formula & symmetry & system & theory & remark & formation energy from the elements [eV atom⁻¹] & observed \\
\hline
cubic TaMnRhAl & #216 & - & r²SCAN & doubtful: it includes the strain energy of another functional's geometry & -0.54 & - \\
orthorhombic Cr$_{2}$PBr$_{2}$I & #25 & spins ferromagnetic & rev-vdW-DF2 & - & -0.43 & - \\
Na4Mn4PAs3 & P4mm & - & GGA-PBEsol & - & -0.39 & - \\
rhombohedral Hf$_{3}$VC$_{2}$N$_{2}$ & #160 & - & LAK & doubtful: it includes the strain energy of another functional's geometry & -1.28 & - \\
orthorhombic ScSr$_{2}$TaO$_{6}$ & #25 & - & DFT-LDA & doubtful: it includes the strain energy of another functional's geometry & -3.51 & - \\
tetragonal YGa$_{2}$AlN$_{4}$ & #111 & - & SevenNet-l3i5 (machine-learned potential) & - & -0.82 & - \\
rhombohedral KScO$_{2}$ & #166 & - & RPBE & - & -2.71 & - \\
TaW2PtSe8 & P-6m2 & - & rSCAN & doubtful: it includes the strain energy of another functional's geometry & -0.48 & - \\
Sr2ZrTiO6 & P4/mcc & - & GGA-PBEsol & - & -3.29 & - \\
monoclinic WO$_{3}$ & #14 & - & revTPSS & - & -1.97 & WO3 (monoclinic, P21/c): formation enthalpy -842.7 kJ/mol, or -2.184 eV/atom (298 K) \\
hexagonal Pr$_{3}$Co$_{7}$B$_{2}$ & #194 & - & GGA-PBE & - & -0.18 & - \\
hexagonal TbTe & #187 & - & SevenNet-l3i5 (machine-learned potential) & - & -1.33 & TbTe (Fm-3m): formation enthalpy -1.762 eV/atom (powder, 298 K, EMF of concentration cells) \\
orthorhombic PrNi$_{2}$C$_{2}$ & #70 & - & GGA-PBE & - & 0.05 & - \\
tetragonal Mg$_{4}$SiGe & #123 & - & revPBE & - & -0.21 & - \\
Sr2LaNi3O7 & Pmm2 & - & PBE+U & - & -2.22 & - \\
cubic RuSi & #216 & - & GGA-PBEsol & doubtful: it includes the strain energy of another functional's geometry & 0.38 & RuSi (phase not stated): formation enthalpy -84.5 kJ/mol (298 K) \\
cubic NbP & #225 & - & SevenNet-l3i5 (machine-learned potential) & - & -0.74 & - \\
In5Sc3N8 & P222 & - & GGA-PBEsol & - & -0.65 & - \\
monoclinic Ge$_{6}$SSe$_{5}$ & #12 & - & PW91 & - & -0.27 & - \\
monoclinic Pt$_{8}$GeSi$_{7}$ & #8 & - & r²SCAN & doubtful: it includes the strain energy of another functional's geometry & -0.66 & - \\
rhombohedral ZrWN$_{2}$ & #166 & - & GGA-PBEsol & - & -1.01 & - \\
CsTe2O6 & R-3m & - & DFT-LDA & doubtful: it includes the strain energy of another functional's geometry & -1.56 & - \\
HfTiSi2 & Pmmm & - & DFT-LDA & - & -0.56 & - \\
tetragonal NaBiZr$_{2}$O$_{6}$ & #123 & - & SevenNet-l3i5 (machine-learned potential) & - & -2.42 & - \\